DFT results

Ca1 O5 Ti2 (space group Pmmn, no. 59) by r²SCAN => static dielectric constant 12
BaFeTeO6 (space group P312) by r2SCAN+U and HSE06 => static dielectric constant 13
Ba4Nb2WO12 (space group R3m) by r²SCAN => static dielectric constant 139
H6 K2 N3 Na1 (space group P42/m, no. 84) by r²SCAN => static dielectric constant 9
O3 Pb1 Ti1 (space group P2/c, no. 13) by r²SCAN => static dielectric constant 16; vs experiment: O3 Pb1 Ti1 (tetragonal perovskite, P4mm): static permittivity = 200 (298 K)
As1 H2 Li1 O4 (space group Pna21, no. 33) by r²SCAN => static dielectric constant 5
monazite-type BiAsO4 by r²SCAN => static dielectric constant 42
Ca1 O8 V3 (space group C2/m, no. 12) by PBEsol+U => static dielectric constant 19
Ag5 Ba2 La1 S6 (space group C2/m, no. 12) by r²SCAN => static dielectric constant 14
In1 Si1 Te1 (space group R-3m, no. 166) by r2SCAN and r2SCAN+rVV10 => static dielectric constant 11
HgBeSe2 (space group P-4m2) by r²SCAN => static dielectric constant 17
Lu2 O7 Ti2 (space group P21, no. 4) by r²SCAN => static dielectric constant 29
CH3N4NaO2 (space group P21/c, no. 14) by r2SCAN and r2SCAN+rVV10 => static dielectric constant 4
triclinic Mg2B2O5 by r²SCAN => static dielectric constant 7; vs experiment: static permittivity = 6.6 (polycrystal, 97% dense, dielectric resonator)
Ba6 Hf1 O8 (space group Fm-3m, no. 225) by r²SCAN => static dielectric constant 23
La1 N4 Nb1 Sr2 (space group Pmn21, no. 31) by r²SCAN => static dielectric constant 14
B2 Ba1 O7 Sb2 (space group R32, no. 155) by r²SCAN => static dielectric constant 13
K1 Se3 (space group C2, no. 5) by r2SCAN and r2SCAN+rVV10 => static dielectric constant 12
Ag2 O4 Si1 Zn1 (space group Pc, no. 7) by r²SCAN => static dielectric constant 9
C2H3KN8O2 (space group P-1, no. 2) by r2SCAN and r2SCAN+rVV10 => static dielectric constant 5
L-Mg2NF by r²SCAN => static dielectric constant 10
Al1 In1 S5 Sr2 (space group Cmc21, no. 36) by r²SCAN => static dielectric constant 14
AgIn5S8 (space group F-43m) by r²SCAN => static dielectric constant 13
pyrite-type MgSe2 (space group Pa-3, no. 205) by r²SCAN => static dielectric constant 10
La2 O7 Si2 (space group C2/m, no. 12) by r²SCAN => static dielectric constant 11
Bi4 Hf1 Ni4 Zr2 (space group I-42m, no. 121) by r²SCAN => static dielectric constant 24
PrPO4 (space group P21/c) by r²SCAN => static dielectric constant 11
Co1 F4 Sr1 (space group I41/a, no. 88) by r2SCAN+U and HSE06 => static dielectric constant 11
O12 Se1 Y6 (space group R-3, no. 148) by r²SCAN => static dielectric constant 15
Ga3 P1 Se3 (space group Pmn21, no. 31) by r²SCAN => static dielectric constant 11
MgCoCr4O8 (space group I-4m2) by r2SCAN+U and HSE06 => static dielectric constant 9
spinel MnSc2S4 by r2SCAN and PBEsol+U => static dielectric constant 15